Computed values

According to DFT (LDA), NbTaNa2O6 (space group P4/m) ((001) in-plane biaxial strain of +3%) (remark: doubtful) has a m_h* (harmonic average over directions) of 1.661 m_0.
According to MS2, 2H-lead iodide (space group P-3m1) has a m_h* (harmonic average over directions) of 0.692 m_0.
According to rev-vdW-DF2, HfSiC2 (space group P3m1) has a m_h* (harmonic average over directions) of 0.501 m_0.
According to DFT (r2SCAN), LuAP (space group R3c) (constrained to the InAlO3 lattice) has a m_h* (harmonic average over directions) of 1.775 m_0.
At the DFT (r2SCAN) level, Ga3InSe4 (space group P3m1) ((0001) in-plane biaxial strain of -0.5%) shows a m_h* (harmonic average over directions) of 0.256 m_0.
At the PBEsol+U level, GeSi3O8 (space group C2) shows a m_h* (harmonic average over directions) of 2.323 m_0.
According to DFT-PBE, TiSnPb2O6 (space group I4mm) has a m_h* (harmonic average over directions) of 0.733 m_0, a C11 of 202.0 GPa, a C12 of 44.89 GPa, a C13 of 46.49 GPa and a C33 of 50.99 GPa.
According to GFN1-xTB (tight binding), GeSi2N4 (space group P21/m) (+1.5% shear strain between [010] and [100]) has a m_h* (harmonic average over directions) of 2.092 m_0, an energy relative to the unstrained structure of 0.486 meV atom⁻¹ and a shear stress component of 0.877 GPa.
According to GFN1-xTB (tight binding), Ti3HfO8 (space group Cmmm) ((010) in-plane biaxial strain of -0.75%) has a m_h* (harmonic average over directions) of 0.831 m_0, an energy relative to the unstrained structure of 1.391 meV atom⁻¹ and a mean in-plane normal stress in the tension-positive convention of -3.075 GPa.
At the WC level, cadmium metagermanate (space group R-3c) shows a m_h* (harmonic average over directions) of 1.938 m_0.
At the DFT-PBE level, PdBa4O6 (space group R-3c) shows a m_h* (harmonic average over directions) of 1.410 m_0.
At the vdW-DF level, Ti3ZrO8 (space group Cmmm) ((010) in-plane biaxial strain of -1.6%) shows a m_h* (harmonic average over directions) of 2.679 m_0.
At the DFT-PBEsol level, KMoS2 (space group P-1) (-1% uniaxial strain along [100]) (remark: doubtful) shows a m_h* (harmonic average over directions) of 2.293 m_0.
Experiment gives unstrained GeS (orthorhombic layered, Pnma) a hole mass of 1.59 m_e (along b, 77 K, ARPES). At the rev-vdW-DF2 level, orthorhombic germanium monosulfide (space group Pnma) (+3% equibiaxial strain in (100), other strain components zero) (remark: doubtful) shows a m_h* (harmonic average over directions) of 0.561 m_0.
At the DFT-PBEsol level, TiZrBiLiO6 (space group Cm) shows a m_h* (harmonic average over directions) of 1.817 m_0.
At the DFT (r2SCAN) level, scheelite-type silver perrhenate ((100) in-plane biaxial strain of +2.4%) (remark: doubtful) shows a m_h* (harmonic average over directions) of 2.355 m_0.
At the DFT (LDA) level, SnPb3O4 (space group Pm) ((001) in-plane biaxial strain of -2%) (remark: doubtful) shows a m_h* (harmonic average over directions) of 1.624 m_0.
At the DFT (LDA) level, YPtSb (space group F-43m) (remark: doubtful: the gap is so narrow that the bands may be inverted) shows a m_h* (harmonic average over directions) of 0.074 m_0.
According to DFT-PBE, α-Si3N4 (space group P31c) (-0.75% biaxial strain in the (0001) plane) (remark: doubtful) has a m_h* (harmonic average over directions) of 1.462 m_0.
According to DFT (r2SCAN), Sn2Pb3Se2Te3 (space group I4mm) (+1.5% strain applied along the [110] axis) has a m_h* (harmonic average over directions) of 0.135 m_0.
At the GLLB-SC level, Zr2Pb4Sb2O13 (space group Imm2) (at 3 gigapascals) (remark: doubtful) shows a m_h* (harmonic average over directions) of 1.228 m_0.
At the PW91 level, Ba2PbGeF12 (space group C2/m) (-4.5% uniaxial strain along [010], other dimensions held) shows a m_h* (harmonic average over directions) of 3.295 m_0, an energy relative to the unstrained structure of 8.995 meV atom⁻¹ and a stress along the uniaxial loading direction (positive for tension) of -4.479 GPa.
According to DFT-PBEsol, HfGeO4 (space group P-421m) (+2.4% biaxial strain in the (001) plane) has a m_h* (harmonic average over directions) of 1.984 m_0, an energy relative to the unstrained structure of 12.96 meV atom⁻¹ and a mean in-plane normal stress in the tension-positive convention of 7.973 GPa.
At the mBJ level, Li4GeCO6 (space group C2) (at 16 gigapascals) shows a m_h* (harmonic average over directions) of 1.862 m_0.
According to DFT (LDA), CaRb2H2Cl2 (space group P4/mmm) (remark: doubtful) has a m_h* (harmonic average over directions) of 1.863 m_0.
According to DFT (r2SCAN), Zn2MgSeTe2 (space group Cm) has a m_h* (harmonic average over directions) of 0.359 m_0.
According to DFT-PBE, PbSi2N4 (space group I-42d) (remark: doubtful) has a m_h* (harmonic average over directions) of 2.377 m_0.
At the mBJ level, Ti3SrBa2O9 (space group Amm2) (remark: doubtful) shows a m_h* (harmonic average over directions) of 1.397 m_0.
At the DFT-PBEsol level, HfAl2SrO6 (space group P4/mmm) (at 3 gigapascals) shows a m_h* (harmonic average over directions) of 0.822 m_0.
At the DFT-PBE level, In5S5Cl (space group P2_1/m) (+2.25% equibiaxial strain in (001), other strain components zero) (remark: doubtful: the k-points may have missed a band edge, or a crossing of bands) shows a m_h* (harmonic average over directions) of 0.998 m_0.
At the MS2 level, VTaLi2O6 (space group P4/m) shows a m_h* (harmonic average over directions) of 1.805 m_0.
According to LAK, Sn3PbO8 (space group Cmmm) has a m_h* (harmonic average over directions) of 1.582 m_0.